DFT results

DFT (PBEsol) predicts that ScInAl2N4 [P2/m] has a computed largest eigenvalue gap in the neighborhood of the Fermi level of 1.833 eV and a computed ε(lowest unoccupied) − ε(highest occupied) of 1.833 eV.

HSE06@PBE predicts that the point defect Hf_Zr in Zr2La2O7 pyrochlore (on 1 of 8 sublattice sites) has a computed largest eigenvalue gap in the neighborhood of the Fermi level of 5.743 eV and a computed ε(lowest unoccupied) − ε(highest occupied) of 5.743 eV.

DFT (PBE) predicts that InBiO3 [R32, no. 155] has a computed largest eigenvalue gap in the neighborhood of the Fermi level of 1.736 eV and a computed ε(lowest unoccupied) − ε(highest occupied) of 1.736 eV.

PBE+D3(BJ) predicts that a neutral Se vacancy in 1T-HfSe2 [P-3m1] (under +0.8% of biaxial strain in the (0001) plane, 27-atom cell) has a computed largest eigenvalue gap in the neighborhood of the Fermi level of 0.746 eV and a computed ε(lowest unoccupied) − ε(highest occupied) of 0.000 eV. In experiments on undoped HfSe2 (P-3m1), the band gap is 1.24 eV (300 K, transmittance and thermoreflectance).

DFT (PBEsol) predicts that ordered W0.5Mo0.5Se2 [P-6m2, no. 187] has a computed largest eigenvalue gap in the neighborhood of the Fermi level of 0.747 eV and a computed ε(lowest unoccupied) − ε(highest occupied) of 0.747 eV. As measured, W0.5Mo0.5Se2 (monolayer, P63/mmc) has an optical gap of 1.57 eV (monolayer, 300 K, photoluminescence).

AM05 predicts that the neutral point defect V_Ga in CuAu-ordered GaP0.5As0.5 (32-atom supercell) has a computed largest eigenvalue gap in the neighborhood of the Fermi level of 0.944 eV and a computed ε(lowest unoccupied) − ε(highest occupied) of 0.000 eV. In experiments on undoped GaP0.5As0.5 (alloy, F-43m), the band gap is 2.05 eV.

r²SCAN+D3(BJ) predicts that the neutral point defect V_Se (site 2 of 5) in ordered MoSe1.25S0.75 [Cm, no. 8] (24-atom supercell) has a computed largest eigenvalue gap in the neighborhood of the Fermi level of 0.335 eV and a computed ε(lowest unoccupied) − ε(highest occupied) of 0.335 eV.

HSE06 hybrid DFT gives HfSi3O8 [P2/m] a computed largest eigenvalue gap in the neighborhood of the Fermi level of 3.395 eV and a computed ε(lowest unoccupied) − ε(highest occupied) of 3.395 eV.

DFT (PBEsol) gives the neutral point defect Li_i in Sn2GeSiO8 [C2, no. 5] (24-atom supercell) a computed largest eigenvalue gap in the neighborhood of the Fermi level of 2.021 eV and a computed ε(lowest unoccupied) − ε(highest occupied) of 0.000 eV.

B3LYP predicts that Cd2AsI [R3m] has a computed largest eigenvalue gap in the neighborhood of the Fermi level of 0.988 eV and a computed ε(lowest unoccupied) − ε(highest occupied) of 0.988 eV.

DFT (PBEsol) gives Pb substituting for In in InGa2AlO6 [R3] (1 in 4) a computed largest eigenvalue gap in the neighborhood of the Fermi level of 1.435 eV and a computed ε(lowest unoccupied) − ε(highest occupied) of 0.000 eV.

WC predicts that rock-salt MgO has a computed largest eigenvalue gap in the neighborhood of the Fermi level of 4.657 eV and a computed ε(lowest unoccupied) − ε(highest occupied) of 4.657 eV. As measured, it has a band gap of 7.8 eV (rock-salt, approximate).

HSE06@PBE gives the neutral point defect V_O in Y2O2Te [I4/mmm, no. 139] (25-atom supercell) a computed largest eigenvalue gap in the neighborhood of the Fermi level of 0.793 eV and a computed ε(lowest unoccupied) − ε(highest occupied) of 0.629 eV.

HSE06 hybrid DFT predicts that AlFeBi2O6 [R3, no. 146] has a computed largest eigenvalue gap in the neighborhood of the Fermi level of 2.990 eV, a computed ε(lowest unoccupied) − ε(highest occupied) of 2.990 eV and a maximum site-projected spin moment of 4.194 μ_B.

PBE+D3(BJ) gives the neutral point defect V_O (next to 1 Ge and 2 Sn) in ordered Sn0.5Ge0.5O2 [Cmmm, no. 65] (24-atom supercell) a computed largest eigenvalue gap in the neighborhood of the Fermi level of 1.502 eV and a computed ε(lowest unoccupied) − ε(highest occupied) of 1.502 eV.

DFT (PBE) predicts that the point defect N_O (site 1 of 10) in Ta3SbO10 [Pm, no. 6] (N doping level: 10%) has a computed largest eigenvalue gap in the neighborhood of the Fermi level of 0.713 eV and a computed ε(lowest unoccupied) − ε(highest occupied) of 0.713 eV.

PBE0@PBE predicts that a neutral O interstitial in GeSi3O8 [Cmmm] (24-atom cell) has a computed largest eigenvalue gap in the neighborhood of the Fermi level of 6.284 eV and a computed ε(lowest unoccupied) − ε(highest occupied) of 6.284 eV.

PBE0 gives Ni3SO6 [R3] (remark: not the ground state) a computed largest eigenvalue gap in the neighborhood of the Fermi level of 3.769 eV, a computed ε(lowest unoccupied) − ε(highest occupied) of 3.769 eV and a maximum site-projected spin moment of 1.710 μ_B.

HSE06 hybrid DFT predicts that CaNa2OF2 [P4/mmm, no. 123] (ε_biaxial = +1%, strain plane (001) in the ordered-cell basis) has a computed largest eigenvalue gap in the neighborhood of the Fermi level of 3.623 eV and a computed ε(lowest unoccupied) − ε(highest occupied) of 3.623 eV.

r2SCAN meta-GGA predicts that the point defect Zn_Ga (site 2 of 3) in InGa5N6 [R3, no. 146] (Zn doping level: 10%) has a computed largest eigenvalue gap in the neighborhood of the Fermi level of 1.593 eV and a computed ε(lowest unoccupied) − ε(highest occupied) of 0.000 eV.

HSEsol predicts that the neutral point defect H_i in MnCs2Te2 [C2/c, no. 15] (30-atom supercell) has a computed largest eigenvalue gap in the neighborhood of the Fermi level of 2.051 eV, a computed ε(lowest unoccupied) − ε(highest occupied) of 2.051 eV, a net spin magnetic moment per cell of 1 μ_B and a maximum site-projected spin moment of 4.418 μ_B.

DFT-LDA predicts that the neutral point defect V_Ge in a sheet of GeC (32-atom supercell) has a computed largest eigenvalue gap in the neighborhood of the Fermi level of 0.985 eV and a computed ε(lowest unoccupied) − ε(highest occupied) of 0.000 eV.

HSE06@PBE predicts that GeSi2O6 [C2, no. 5] has a computed largest eigenvalue gap in the neighborhood of the Fermi level of 6.678 eV and a computed ε(lowest unoccupied) − ε(highest occupied) of 6.678 eV.

DFT (PBEsol) gives the point defect Bi_Se in a sheet of ordered AlTe0.5Se0.5 (on 1 of 9 sublattice sites) a computed largest eigenvalue gap in the neighborhood of the Fermi level of 1.223 eV and a computed ε(lowest unoccupied) − ε(highest occupied) of 0.168 eV.